How well do first-principles methods describe gaspéite (NiCO3)?

Lattice constant a
- calculated, HSEsol: 4.557 Å
- calculated, AM05: 4.577 Å
- calculated, r2SCAN+D4: 4.584 Å
- calculated, r2SCANh: 4.585 Å
- calculated, r2SCAN0: 4.575 Å
- calculated, r2SCAN meta-GGA: 4.597 Å
- calculated, PBE0: 4.597 Å
- calculated, DFT-LDA: 4.517 Å
- calculated, PBE+U: 4.654 Å
- calculated, GGA-PBEsol: 4.575 Å
- calculated, GGA-PBE: 4.635 Å
- calculated, rev-vdW-DF2: 4.61 Å
- calculated, HSE06 hybrid DFT: 4.598 Å
- calculated, rVV10: 4.65 Å
- lab: 4.598 Å (calcite type, 299 K, X-ray diffraction)
- lab: 4.612 Å (diffraction)
- lab: 4.602 Å (calcite structure, powder, 300 K, energy-dispersive XRD)
- lab: 4.609 Å (gaspeite)